First-principles data

- BaCoO$_{2}$ (P3$_{1}$21, No. 152): HSE06 theoretical E$_{gap}$ 2.62 eV
- Ba3MgN (P63/mmc): r2SCAN+rVV10 net magnetization 0.05 μB per atom
- BeP2O6 (C2): DD-r2SCANH theoretical E$_{gap}$ 11.44 eV
- MgTa$_{2}$Co$_{3}$Sb$_{3}$ (P3m1, No. 156): PBE net magnetization 0.00 μB per atom
- SrWN3 (P1): r2SCAN E$_{form}$ -0.82 eV/atom
- LiTa$_{2}$B$_{6}$ (P6/mmm, No. 191): PBE ρ$_{calc}$ 8.98 g/cm^3, energy above the convex hull of competing phases -90 meV per atom, atomisation energy per atom 6.77 eV/atom, DOS at E$_{F}$ 0.20 per eV per atom
- SrMg2P2 (I4/mmm): LAK volume 22.7 Å³ per atom
- MgAu$_{2}$RhO$_{4}$ (P2/m, No. 10): PBEsol net magnetization 0.00 μB per atom
- KCuHfTe2S (Cmcm): r2SCAN+rVV10 volume 25.5 Å³ per atom
- CeAu₂In (Fm3̄m): r2SCAN max. atomic moment 0.92 μB, magnetization 0.00 T, absolute spin polarisation at the Fermi level 0.0 %, E(lowest non-FM order) − E(FM) -2 meV per magnetic atom
- CaPt(CN)$_{2}$ (C2/m, No. 12), gap: HSE06, wavelength: 589, thickness: 500: an independent-particle absorption spectrum (r2SCAN, shifted to HSE06's gap) theoretical absorption onset offset E$_{onset}$ − E$_{g}$ 0.02 eV, polarization anisotropy of the absorption onset 0.97 eV, optical absorption coefficient α at 589 nm 18.82 per μm, theoretical maximum solar cell efficiency for a film 500 nm thick 32.3 %, 589 nm refractive index 2.44, birefringence value (Δn) at λ = 589 nm 0.638
- CsTlSn$_{2}$Po$_{6}$ (P1, No. 1): r2SCAN volume 44.0 Å³ per atom
- BaAu2S2 (I41/amd): the RPA on the volume (on PBEsol's orbitals) volume in the random-phase approximation 26.47 Å³ per atom [experimental value: volume = 26.10 Å³/atom (293 K, diffraction)]
- CsCl-type HfOs: r2SCAN theoretical E$_{gap}$ 0.00 eV
- SrCa$_{5}$Sn$_{3}$ (Imm2, No. 44): r2SCAN ρ$_{calc}$ 3.22 g/cm^3, atomisation energy per atom 3.19 eV/atom
- RbTl$_{2}$SbF$_{6}$ (P1, No. 1): r2SCAN+rVV10 E$_{form}$ -2.39 eV/atom
- U$_{3}$P$_{3}$S (R$\bar{3}$, No. 148): r2SCAN net magnetization 1.00 μB per atom
- RbAgBi$_{2}$Se$_{4}$ (R$\bar{3}$m, No. 166): an optimally tuned hybrid (PBE-based, with a spin-orbit correction) excess of the minimum direct energy gap over E$_{g}$ as predicted by the optimally tuned hybrid 0.46 eV
- K$_{2}$NiI$_{6}$ (P4/mnc, No. 128), gap: HSE06, wavelength: 589, thickness: 500: r2SCAN+rVV10 with independent particles and HSE06's gap ion-clamped dielectric constant within the independent-particle approximation (IPA) 12.26
- CoCrO(AsO$_{4}$) (C2/c, No. 15): PBE+U volume 12.1 Å³ per atom
- Si$_{2}$O(BO$_{3}$)$_{2}$ (C2, No. 5): r2SCAN E$_{form}$ -2.77 eV/atom
- BaPa$_{2}$O$_{6}$ (Immm, No. 71): HSE06 theoretical E$_{g}$^dir 4.24 eV, theoretical band gap with SOC 4.08 eV
- MgPdSi2S6 (C2/m): HSE06 theoretical E$_{gap}$ 2.17 eV
- Ag$_{2}$PdBr$_{6}$ (P$\bar{3}$1m, No. 162): HSEsol theoretical E$_{g}$^dir 1.08 eV, ρ$_{calc}$ 5.96 g/cm^3, energy above the convex hull of competing phases 54 meV per atom